[WC] hexagonal Bi4Co6Li (P-6m2): magnetic moment = 0.38 μB/atom
[PBEsol+U] CaFeSi2O6 (C2/c), -1.5% uniaxial strain along [001]: magnetic moment = 0.40 μB/atom
[GGA-PBE] orthorhombic Mn4Sc5Si6 (Immm): magnetic moment = 0.59 μB/atom
[r²SCAN] K4Na2Ni2O5 (P42/mnm): magnetic moment = 0.00 μB/atom
[DFT-LDA] trigonal VWS4 (P-3m1): magnetic moment = 0.00 μB/atom
[GGA-PBE] rhombohedral AlFeBi2O6 (R-3), ε_biax = +2% in the (0001) plane: magnetic moment = 0.50 μB/atom
[optB88-vdW] Mn3FeSi4 (R3): magnetic moment = 0.34 μB/atom
[r²SCAN] orthorhombic Fe2CuBa2O5 (Immm): magnetic moment = 0.00 μB/atom
[GGA-PBEsol] rhombohedral Fe6LiGe3Si (R3m), uniaxially strained by -2.4% along [0001]: magnetic moment = 0.92 μB/atom
[GGA-PBEsol] hexagonal Co3Ir (P-6m2), ε_biax = -2% in the (0001) plane: magnetic moment = 1.23 μB/atom
[r²SCAN] cubic perovskite FeBaO3, ε_biax = -1% in the (001) plane: magnetic moment = 0.79 μB/atom [expt.: unstrained FeBaO3 (cubic perovskite, Pm-3m): saturation moment per atom = 0.7 μB (powder, in a saturating field, magnetisation)]
[HSE03] tetragonal ordered MnSe0.5Te0.5 (P-4m2), at the lattice parameters of Zn2SeTe: magnetic moment = 2.50 μB/atom
[GGA-PBEsol] cubic ZnNiSb (F-43m), at the lattice parameters of NiMnSb: magnetic moment = 0.00 μB/atom
[GGA-PBE] monoclinic Ni2CoFe2Mn (P2/m), uniaxial ε_[010] = +1.6%, ε⊥ = 0: magnetic moment = 1.97 μB/atom
[r²SCAN] cubic PdFe (Pm-3m) (remark: not the ground state): magnetic moment = 1.77 μB/atom [expt.: Fe0.5Pd0.5 (alloy, Fm-3m): saturation moment per atom = 1.604 μB]
[PBE+U] hexagonal RbGe3VO9 (P-6c2): magnetic moment = 0.00 μB/atom